{"formula": "CsCl-type silver fluoride", "case": "+1% biaxial strain in the (001) plane", "xc": "DFT-PBEsol", "crystal density [g cm⁻³]": 8.119, "mean distance to the closest neighbouring atom [angstrom]": 2.564, "smallest first-neighbour distance of fluorine [angstrom]": 2.564, "maximum first-shell F–neighbour separation r_max [angstrom]": 2.564, "out-of-plane strain normal to (001) [%]": -1.202, "observed": "unstrained AgF (rock salt (B1), Fm-3m): density 7.076 g/cm³"}
{"formula": "Ag", "sg": "Im-3m", "xc": "DFT-PBE", "crystal density [g cm⁻³]": 9.950, "mean distance to the closest neighbouring atom [angstrom]": 2.860, "lattice parameter a [angstrom]": 3.302, "avg. NN distance at the Ag site (8 neighbors) [angstrom]": 2.860, "observed": "Ag (Fm-3m): density 10.5 g/cm³ (bulk)"}
{"formula": "SnZrO4", "sg": "P2/c, #13", "xc": "DFT-PBE", "crystal density [g cm⁻³]": 5.237, "mean distance to the closest neighbouring atom [angstrom]": 2.075, "lattice parameter a [angstrom]": 5.706, "lattice parameter b [angstrom]": 5.704, "unit cell dimension c [angstrom]": 6.076, "β angle of the conventional unit cell [deg]": 118.6}
{"formula": "AlIn2As3", "sg": "P3m1, #156", "xc": "DFT-PBEsol", "crystal density [g cm⁻³]": 5.054, "mean distance to the closest neighbouring atom [angstrom]": 2.542, "lattice parameter a [angstrom]": 4.208, "unit cell dimension c [angstrom]": 10.31, "avg. NN distance at the As site (4 neighbors) [angstrom]": 2.579}
{"formula": "SnZnO2", "sg": "P-6m2", "xc": "DFT-PBE", "crystal density [g cm⁻³]": 5.658, "mean distance to the closest neighbouring atom [angstrom]": 2.235, "lattice parameter a [angstrom]": 3.872, "unit cell dimension c [angstrom]": 4.885, "avg. NN distance at the Sn site (5 neighbors) [angstrom]": 2.318}
{"formula": "AlNO4", "sg": "P3_121, #152", "xc": "DFT (r2SCAN)", "crystal density [g cm⁻³]": 2.953, "mean distance to the closest neighbouring atom [angstrom]": 1.437, "lattice parameter a [angstrom]": 4.421, "unit cell dimension c [angstrom]": 10.46, "avg. NN distance at the N site (4 neighbors) [angstrom]": 1.370}
{"formula": "TiReS2Se2", "sg": "P-6m2", "xc": "PBE+D3(BJ)", "crystal density [g cm⁻³]": 6.830, "mean distance to the closest neighbouring atom [angstrom]": 2.472, "lattice parameter a [angstrom]": 3.307, "unit cell dimension c [angstrom]": 11.71, "avg. NN distance at the Re site (6 neighbors) [angstrom]": 2.516}
{"formula": "AlPb2", "sg": "I4/mmm, #139", "xc": "DFT-PBE", "crystal density [g cm⁻³]": 8.836, "mean distance to the closest neighbouring atom [angstrom]": 3.144, "lattice parameter a [angstrom]": 3.613, "unit cell dimension c [angstrom]": 12.71, "avg. NN distance at the Pb site (12 neighbors) [angstrom]": 3.485}
{"formula": "SrFI", "sg": "P4/nmm, #129", "xc": "DFT-PBEsol", "crystal density [g cm⁻³]": 4.946, "mean distance to the closest neighbouring atom [angstrom]": 2.790, "lattice parameter a [angstrom]": 4.211, "unit cell dimension c [angstrom]": 8.842, "avg. NN distance at the I site (13 neighbors) [angstrom]": 3.770, "observed": "a = 4.253 Å"}
{"formula": "B2 CdEr", "xc": "DFT (LDA)", "crystal density [g cm⁻³]": 9.624, "mean distance to the closest neighbouring atom [angstrom]": 3.153, "lattice parameter a [angstrom]": 3.641, "avg. NN distance at the Er site (8 neighbors) [angstrom]": 3.153, "observed": "a = 3.685 Å (CsCl type, 298 K)"}
{"formula": "ThAsTe", "sg": "P4/nmm, #129", "xc": "DFT (r2SCAN)", "crystal density [g cm⁻³]": 8.677, "mean distance to the closest neighbouring atom [angstrom]": 3.116, "lattice parameter a [angstrom]": 4.338, "unit cell dimension c [angstrom]": 8.841, "avg. NN distance at the As site (8 neighbors) [angstrom]": 3.051}
{"formula": "AgPtCu6", "sg": "P-6m2", "xc": "DFT-PBE", "crystal density [g cm⁻³]": 10.85, "mean distance to the closest neighbouring atom [angstrom]": 2.600, "lattice parameter a [angstrom]": 5.291, "unit cell dimension c [angstrom]": 4.320, "avg. NN distance at the Ag site (12 neighbors) [angstrom]": 2.661}
{"formula": "Ca2Hf2SiCl5", "sg": "Immm", "xc": "DFT-PBEsol", "crystal density [g cm⁻³]": 4.805, "mean distance to the closest neighbouring atom [angstrom]": 2.620, "lattice parameter a [angstrom]": 3.835, "lattice parameter b [angstrom]": 7.363, "unit cell dimension c [angstrom]": 15.73, "avg. NN distance at the Ca site (7 neighbors) [angstrom]": 2.852}
{"formula": "ZnPb2SSe2", "sg": "Cm, #8", "xc": "DFT-PBE", "crystal density [g cm⁻³]": 6.460, "mean distance to the closest neighbouring atom [angstrom]": 2.568, "lattice parameter a [angstrom]": 17.60, "lattice parameter b [angstrom]": 4.219, "unit cell dimension c [angstrom]": 4.786, "β angle of the conventional unit cell [deg]": 104.3}
{"formula": "A15 PtNb3", "sg": "Pm-3n, #223", "xc": "DFT-PBEsol", "crystal density [g cm⁻³]": 11.67, "mean distance to the closest neighbouring atom [angstrom]": 2.640, "lattice parameter a [angstrom]": 5.128, "avg. NN distance at the Pt site (12 neighbors) [angstrom]": 2.867, "observed": "density 11.5 g/cm³, a = 5.155 Å"}
{"formula": "WSeO6", "sg": "P4/mmm, #123", "xc": "DFT-PBE", "crystal density [g cm⁻³]": 5.521, "mean distance to the closest neighbouring atom [angstrom]": 1.878, "lattice parameter a [angstrom]": 3.794, "unit cell dimension c [angstrom]": 7.499, "avg. NN distance at the Se site (6 neighbors) [angstrom]": 1.880}
{"formula": "villiaumite (sodium fluoride)", "xc": "DFT-PBE", "crystal density [g cm⁻³]": 2.699, "mean distance to the closest neighbouring atom [angstrom]": 2.346, "lattice parameter a [angstrom]": 4.693, "avg. NN distance at the F site (6 neighbors) [angstrom]": 2.346, "observed": "density 2.79 g/cm³ (villiaumite, cubic), a = 4.62 Å (298 K, x-ray diffraction)"}
{"formula": "Ga2TlAs3", "sg": "I-4m2, #119", "xc": "DFT-PBE", "crystal density [g cm⁻³]": 5.979, "mean distance to the closest neighbouring atom [angstrom]": 2.545, "lattice parameter a [angstrom]": 4.187, "unit cell dimension c [angstrom]": 18.02, "avg. NN distance at the As site (4 neighbors) [angstrom]": 2.579}
{"formula": "Nb4C3N", "sg": "Pm-3m", "xc": "DFT-PBEsol", "crystal density [g cm⁻³]": 8.054, "mean distance to the closest neighbouring atom [angstrom]": 2.215, "lattice parameter a [angstrom]": 4.430, "avg. NN distance at the Nb site (6 neighbors) [angstrom]": 2.215}
{"formula": "lead zirconate (PbZrO3)", "sg": "P4mm, #99", "xc": "rev-vdW-DF2", "crystal density [g cm⁻³]": 7.846, "mean distance to the closest neighbouring atom [angstrom]": 2.150, "lattice parameter a [angstrom]": 4.145, "unit cell dimension c [angstrom]": 4.266, "average distance from the Zr site to its first coordination shell [angstrom]": 1.988, "observed": "PbZrO3 (Pbam): density 8.3 g/cm³"}
{"formula": "WZr2SnS8", "sg": "P3m1, #156", "xc": "rev-vdW-DF2", "crystal density [g cm⁻³]": 4.830, "mean distance to the closest neighbouring atom [angstrom]": 2.535, "lattice parameter a [angstrom]": 3.563, "unit cell dimension c [angstrom]": 23.19, "avg. NN distance at the W site (6 neighbors) [angstrom]": 2.482}
{"formula": "PbSi9", "sg": "C2, #5", "xc": "DFT-PBEsol", "crystal density [g cm⁻³]": 4.612, "mean distance to the closest neighbouring atom [angstrom]": 2.506, "lattice parameter a [angstrom]": 8.890, "lattice parameter b [angstrom]": 6.989, "unit cell dimension c [angstrom]": 5.341, "β angle of the conventional unit cell [deg]": 93.51}
{"formula": "AsAl3N4", "sg": "P-43m, #215", "xc": "DFT (LDA)", "crystal density [g cm⁻³]": 3.873, "mean distance to the closest neighbouring atom [angstrom]": 1.927, "lattice parameter a [angstrom]": 4.495, "avg. NN distance at the As site (4 neighbors) [angstrom]": 2.093}
{"formula": "Os2ReYSi2", "sg": "Cmmm, #65", "xc": "DFT-PBE", "crystal density [g cm⁻³]": 11.90, "mean distance to the closest neighbouring atom [angstrom]": 2.575, "lattice parameter a [angstrom]": 5.584, "lattice parameter b [angstrom]": 9.268, "unit cell dimension c [angstrom]": 3.838, "avg. NN distance at the Os site (8 neighbors) [angstrom]": 2.614}